First-principles data

formula  symmetry  system  method  result  measured
hexagonal MnPt3  P6_3/mmc  Cr_{Mn} center, dopant: Cr, 16.7%  DFT (PBEsol)  lattice parameter a 5.458 Å; lattice parameter c 4.503 Å; average distance from the impurity site to the 12 nearest atoms 2.727 Å; lattice volume change on a per-atom basis -0.426 %  -
trigonal TaSi2  P3_212  Sc_{Ta} center, 1 in every 9 substituted  DFT (r2SCAN)  lattice parameter a 4.790 Å; lattice parameter c 6.595 Å; average distance from the impurity site to the 10 nearest atoms 2.723 Å; lattice volume change on a per-atom basis 1.047 %  -
orthorhombic MnAu3  Fmmm  -  DFT (PBEsol)  lattice parameter a 5.704 Å; b lattice parameter 5.721 Å; lattice parameter c 16.09 Å  -
tetragonal In5GaP4As2  P-4m2  Ge_{P} center (next to 4 In), 1 in every 8 substituted  DFT (r2SCAN)  lattice parameter a 4.148 Å; lattice parameter c 18.06 Å; average distance from the impurity site to the 4 nearest atoms 2.610 Å; lattice volume change on a per-atom basis 0.983 %  -
monoclinic MgCd2HgTe4  Pm  S_{Te} center (next to 1 Cd, 2 Hg and 1 Mg), 1 in every 16 substituted  DFT (r2SCAN)  lattice parameter a 7.917 Å; b lattice parameter 4.617 Å; lattice parameter c 7.931 Å; average distance from the impurity site to the 4 nearest atoms 2.597 Å; lattice volume change on a per-atom basis -2.007 %  -
barytocalcite BaCaC2O6  -  -  hybrid DFT (HSE06)  lattice parameter a 6.565 Å; b lattice parameter 5.240 Å; lattice parameter c 8.177 Å  a = 6.55, b = 5.244, c = 8.109 Å (barytocalcite, monoclinic, single crystal, 293 K, single-crystal XRD, on the paper's own axes)
trigonal BaV2CoO8  P-3  -  DFT (r2SCAN)  lattice parameter a 5.369 Å; lattice parameter c 7.118 Å; density ρ 3.982 g/cm^3; mean NN distance 1.810 Å; shortest interatomic distance 1.655 Å  -
orthorhombic Mg2SiO4  Cmc2_1  Ru_{Si} center, 1 in every 6 substituted  hybrid DFT (HSE06)  lattice parameter a 2.798 Å; b lattice parameter 9.422 Å; lattice parameter c 9.431 Å; average distance from the impurity site to the 6 nearest atoms 1.977 Å; lattice volume change on a per-atom basis 2.739 %  -
hexagonal BaAu2Sn  P6_3/mmc  In_{Sn} center, 1 in every 8 substituted  DFT (r2SCAN)  lattice parameter a 4.779 Å; lattice parameter c 11.28 Å; average distance from the impurity site to the 6 nearest atoms 2.818 Å; lattice volume change on a per-atom basis -0.047 %  -
TiNb2C2  C2/c  Ag substituting for Ti, 1 in 6  DFT (r2SCAN)  lattice parameter a 5.385 Å; b lattice parameter 9.462 Å; lattice parameter c 5.423 Å; average distance from the impurity site to the 4 nearest atoms 2.427 Å; lattice volume change on a per-atom basis 1.048 %  -
Au3Cu  Pm-3m  Cr substituting for Au, 8.33% Cr  DFT (PBEsol)  lattice parameter a 3.962 Å; average distance from the impurity site to the 12 nearest atoms 2.773 Å; lattice volume change on a per-atom basis -0.993 %  -
Hg3Zn3S4Se2  Cm  Ga substituting for Hg (site 2 of 3), 1 in 9  DFT (r2SCAN)  lattice parameter a 14.90 Å; b lattice parameter 4.011 Å; lattice parameter c 9.816 Å; average distance from the impurity site to the 4 nearest atoms 2.383 Å; lattice volume change on a per-atom basis -0.481 %  -
tetragonal WO3  P4/ncc  Hf substituting for W, 1 in 8  DFT (PBEsol)  lattice parameter a 5.404 Å; lattice parameter c 7.801 Å; average distance from the impurity site to the 6 nearest atoms 2.030 Å; lattice volume change on a per-atom basis 2.147 %  -
cubic CrMnIrSi  F-43m  As_{Si} center, 1 in every 8 substituted  DFT (r2SCAN)  lattice parameter a 6.067 Å; average distance from the impurity site to the 8 nearest atoms 2.658 Å; lattice volume change on a per-atom basis 1.087 %  -
hexagonal HCoOCl  P6_3mc  -  hybrid DFT (HSE06)  lattice parameter a 3.374 Å; lattice parameter c 10.53 Å; density ρ 3.564 g/cm^3; mean NN distance 1.633 Å; shortest interatomic distance 0.965 Å  -
rhombohedral LaYSeS  R3m  Sc_{Y} center, 1 in every 7 substituted  DFT (r2SCAN)  lattice parameter a 4.065 Å; lattice parameter c 20.50 Å; average distance from the impurity site to the 6 nearest atoms 2.755 Å; lattice volume change on a per-atom basis -1.013 %  -
orthorhombic Ga2B3P5  Imm2  -  DFT (r2SCAN)  lattice parameter a 3.436 Å; b lattice parameter 17.56 Å; lattice parameter c 4.876 Å  -
orthorhombic NbRuCoAg  Pmmm  -  DFT (PBEsol)  lattice parameter a 3.572 Å; b lattice parameter 3.882 Å; lattice parameter c 4.068 Å  -
Sc2Zr3C4  C2/m  Ta substituting for Zr (6-fold site), 1 in 9  DFT (r2SCAN)  lattice parameter a 11.01 Å; b lattice parameter 3.310 Å; lattice parameter c 8.193 Å; average distance from the impurity site to the 6 nearest atoms 2.291 Å; lattice volume change on a per-atom basis -1.851 %  -
stannite Cu2HgSiTe4  I-42m  Au substituting for Cu, 1 in 8  DFT (r2SCAN)  lattice parameter a 6.181 Å; lattice parameter c 11.88 Å; average distance from the impurity site to the 4 nearest atoms 2.710 Å; lattice volume change on a per-atom basis 1.242 %  -
tetragonal MgHf3Pd12  P4/mmm  Au_{Pd} center (site 1 of 5), 1 in every 24 substituted  DFT (r2SCAN)  lattice parameter a 3.982 Å; lattice parameter c 15.83 Å; average distance from the impurity site to the 12 nearest atoms 2.824 Å; lattice volume change on a per-atom basis 0.290 %  -
tetragonal CuGa3As2Se2  P-4m2  -  DFT (PBEsol)  lattice parameter a 3.975 Å; lattice parameter c 11.19 Å  -
cubic Ba2Ir3O9  I23  N_{O} center (site 1 of 2), 1 in every 18 substituted  DFT (r2SCAN)  lattice parameter a 9.453 Å; average distance from the impurity site to the 2 nearest atoms 1.831 Å; lattice volume change on a per-atom basis 0.040 %  -
CuNbO3  P-1  -  DFT (r2SCAN)  lattice parameter a 5.217 Å; b lattice parameter 5.280 Å; lattice parameter c 5.480 Å; density ρ 5.443 g/cm^3; mean NN distance 1.909 Å; shortest interatomic distance 1.884 Å  -